Simulation summary

Al3AsSb2 (P3m1), -3% biaxial strain in the (11-20) plane by PBE => volume 26.9 Å³ per atom
rutile (titania), -3% (001) biaxial strain by PET-OMat-S+D3(BJ) (machine-learned potential) => volume 10.1 Å³ per atom [experiment: unstrained TiO2 (P42/mnm): volume 10.39 Å³/atom (300 K, diffraction)]
Co₂GeSi (P2₁) by PBE0 (remark: doubtful: the step to a band edge, which was taken from another method's bands, may not hold here) => computed band gap 0.65 eV
NiAs-type platinum monobismuthide (P6₃/mmc) by CHGNet 0.3.0 (machine-learned potential) => lowest optical phonon at the zone centre (negative if imaginary) -53.60 cm⁻¹
tantala (Pmmn), -1.5% (001) biaxial strain by HSE06@PBE => computed smallest direct gap 4.952 eV [experiment: unstrained Ta2O5 (Amm2): band gap 4.0 eV (powder, diffuse reflectance)]
Sn₂HfRuO₆ (C2/m) by HSEsol => largest spin moment on one atom 1.137 μB
trigonal LN by PBEsol (remark: doubtful: it includes the strain energy of another functional's geometry) => energy relative to the R-3c structure -32.74 meV/atom
ScInGa₂O₆ (P3m1), at p = 4 GPa by r2SCAN => computed smallest direct gap 2.759 eV
Ti₂P₃I₃ (Pm), at the lattice parameters of Hf₂P₃I₃ by MS2 (remark: doubtful) => density of states within about 0.2 eV of the Fermi level 0.307 states/eV per atom
AlB₆As₇ (Fmm2) by PET-OMAD-S (machine-learned potential) (remark: doubtful: it includes the strain energy of another functional's geometry) => formation energy 0.47 eV per atom
Mg₃PAs (Pmm2), +2% (001) biaxial strain by GW (G₀W₀@PBE) => computed band gap 1.92 eV
PdCo₂Ni (P2₁/m), -1% (100) biaxial strain by PBEsol => volume 11.4 Å³ per atom
hexagonal BaZrSe3 (P63/mmc), at 3 GPa by PBE => change in volume -7.275 %
tungsten telluride, 2D slab, biaxial in-plane strain ε = +2% by PBEsol => ionization potential 4.83 eV
Ba₂PbTiO₆ (P4mm) by SevenNet-0 (machine-learned potential) => bulk modulus 99 GPa
NbZr₂Al₃N₆ (P3m1) by r2SCAN => volume 10.1 Å³ per atom
AgInCl₄ (C2/m), +0.75% (100) biaxial strain by LDA => volume 23.4 Å³ per atom
Zr2Pt3S2Se8 (P-3m1), +1.2% uniaxial strain along [11-20] by PBE+D3(BJ) => mean transverse strain -0.364 %
ZrMoCN (P-3m1), +3% (0001) biaxial strain by PBE => density of states within about 0.2 eV of the Fermi level 0.594 states/eV per atom, energy relative to the unstrained cell 19.56 meV/atom, mean in-plane stress, positive in tension 8.237 GPa
Mn₂ZnAl (P4/mmm) by PBEsol => net magnetic moment 1.25 μB per atom
WMoAl₁₀ (P312) by PET-OMat-S (machine-learned potential) (remark: without LO-TO splitting) => highest zone-center phonon frequency 392 cm⁻¹
SnSi5C6 (P3m1), -1.6% biaxial strain in the (0001) plane by GFN1-xTB (tight binding) => hole mass (harmonic mean over directions) 1.181 m_e, energy relative to the unstrained cell 9.486 meV/atom, mean in-plane stress, positive in tension -8.390 GPa
Nb₆PtPd (P4/mmm) by PET-OMat-S (machine-learned potential) => elastic constant C44 48.41 GPa
Ba₂SrZr₃O₉ (P-3m1) by MACE-MPA-0 (machine-learned potential) => formation energy -3.37 eV per atom
Sc₄In₃AlN₈ (Pm) by MACE-MPA-0 (machine-learned potential) => shear modulus (Hill average) 110.4 GPa, Young's modulus (Hill average) 276.2 GPa, Poisson's ratio (Hill average) 0.251, longitudinal speed of sound in a polycrystal 7.513 km/s, transverse speed of sound in a polycrystal 4.330 km/s, elastic Debye temperature 630.6 K
Cd₆ZnS₇ (I-4m2) by Stillinger-Weber (force field) => elastic constant C44 39.26 GPa
In₃Ga₂AlAsN₅ (P3m1) by PET-OMAD-S+D3(BJ) (machine-learned potential) => volume 14.6 Å³ per atom
Cd6S5Se (Cm), +2% biaxial strain in the (001) plane by PBEsol => longest distance from Se to its first shell of neighbours 2.639 Å, strain normal to the (001) plane -2.541 %
GeTiO3 (Pm-3m) by r2SCAN => shear modulus (Hill average) 92.31 GPa, Young's modulus (Hill average) 240.1 GPa, elastic constant C11 345.4 GPa, elastic constant C12 127.9 GPa, elastic constant C44 82.74 GPa
strontium hafnate (R3m), at the lattice parameters of SrTiO₃ by PBEsol => computed band gap 3.95 eV [experiment: unstrained SrHfO3 (cubic perovskite, Pm-3m): band gap 6.1 eV]
RuCoAl2 (I4/mmm), +2% uniaxial strain along [100], other dimensions held by PW91 => energy relative to the unstrained cell 5.304 meV/atom, uniaxial stress, positive in tension 6.472 GPa
Hf2Si2SeS (P4mm), +1.5% uniaxial strain along [001] by SCAN => volume 17.4 Å³ per atom